First-principles data

Compound	Space group	Case	observed	Theory	Calculated band gap [eV]
TaNb2VO10	Pm, no. 6	uniaxial strain ε = +1.2% along [010]	-	DFT-r2SCAN	1.71
ScGe2SbTe5	P3m1, no. 156	-	-	DFT-HSE06	0.65
aluminum nitride	-	atomically thin sheet	-	PBEsol+D3(BJ)	2.99
InBAs2	P3m1, no. 156	-	-	LAK	0.00
GeSi5N8	Pm, no. 6	-1.6% equibiaxial strain in (001)	-	HSE06@PBE	5.72
Sb2S2Te	I4/mmm	-	-	DFT-PBEsol	0.00
MnFe3Ni3Co	Pmm2	at 6 GPa	-	DFT-r2SCAN	0.00
Hf2TiO6	P-3m1, no. 164	-	-	HSE03	3.22
WReS2Se2	P-3m1, no. 164	-	-	DFT-HSE06	0.00
VHfTaC3	P-3m1, no. 164	under uniaxial strain of +1.6% in the [0001] direction, other dimensions fixed	-	DFT-PBE	0.00
Na2PdC2	P-3m1, no. 164	+2.4% equibiaxial strain in (0001)	unstrained Na2PdC2 (P-3m1): smallest direct gap = 2.09 eV (powder, diffuse reflectance)	WC	0.78
InGa2AlP4	Amm2, no. 38	-1% equibiaxial strain in (100)	-	DFT (LDA)	1.14
InGaS2	P-3m1, no. 164	keeping the InGaSe2 lattice	-	HSE06@PBE	1.20
Pt3S2Se4	C2/m, no. 12	-1.6% equibiaxial strain in (001)	-	PBE0	0.62
InAlP2	P-4m2, no. 115	under uniaxial strain of +1% in the [110] direction, other dimensions fixed	Al0.5In0.5P (alloy, F-43m): smallest direct gap = 2.69 eV (film, 5 K)	DFT-HSE06	2.26
zinc-blende CdSe	F-43m	+1.5% biaxial strain in the (111) plane	unstrained CdSe (zincblende, F-43m): band gap = 1.7 eV (300 K)	GW (G₀W₀@PBE)	1.13
indium monotelluride	-	atomically thin sheet	-	DFT-PBE	1.19
silver nitrate	R3m, no. 160	-	-	rSCAN	2.03
YInGa2Al2P6	Cm	-1.6% biaxial strain in the (010) plane	-	HSE06@PBE	2.01
Ba4Sb2O	I4/mmm, no. 139	keeping the Sr4Sb2O lattice	-	DFT-PBE	0.23
CdTeMoO6	P-421m, no. 113	-	band gap = 3.59 eV (tetragonal)	rev-vdW-DF2	2.99
CdHgSSe	Pmm2	-	-	r²SCANh	0.85
Ba2ZrTiO6	P4mm, no. 99	-	Ba2ZrTiO6 (alloy, Pm-3m): band gap = 3.3 eV (diffuse reflectance)	DFT-PBEsol	1.77
tantalum	Im-3m, no. 229	pressurized to 5 GPa	Ta (Im-3m) at ambient pressure: band gap = 0 eV (a metal, no gap)	r²SCAN+rVV10	0.00
alpha-GeSe	Pnma	-1.5% uniaxial strain along [001]	unstrained GeSe (orthorhombic distorted rocksalt, Pnma): band gap = 1.1 eV	GW (G₀W₀@PBEsol)	0.73
FeCr2Se4	C2/m, no. 12	-3% equibiaxial strain in (010)	-	DFT (LDA)	0.00
manganese(II) bromide	C2/m, no. 12	-	MnBr2 (P-3m1): band gap = 4.4 eV (film, 1 layer, 1.7 K, scanning tunnelling spectroscopy)	DFT (LDA)	1.83
WC-type niobium nitride	P-6m2, no. 187	uniaxial strain ε = +1% along [0001]	unstrained NbN (δ, cubic, Fm-3m): band gap = 0 eV (a metal, no gap)	DFT-r2SCAN	0.00
BaZnF2Cl2	R-3m, no. 166	-	-	GLLB-SC	6.99
Mn2AsCl	P4mm, no. 99	+2.4% (001) biaxial strain, out-of-plane dimension fixed	-	DFT (LDA)	0.00
Ba2InTaO6	P4/mmm	-	-	PBE0+D3(BJ)-ATM	2.63
SrCaRu2O6	I-42m, no. 121	-	-	DFT-PBE	0.00